Calculated properties

Formula, Space group, Case, Theory, Remark, Result, observed
hexagonal boron nitride, -, -0.8% [11-20] uniaxial strain, PW91, -, calculated smallest direct gap 3.567 eV, "BN (hexagonal (layered), P63/mmc): smallest direct gap 6.42 eV (film, 300 K, photocurrent excitation spectroscopy)"
titanium orthosilicate, No. 150, -, MACE-MPA-0 (machine-learned potential), without LO-TO splitting, highest zone-center phonon 1123 cm-1, -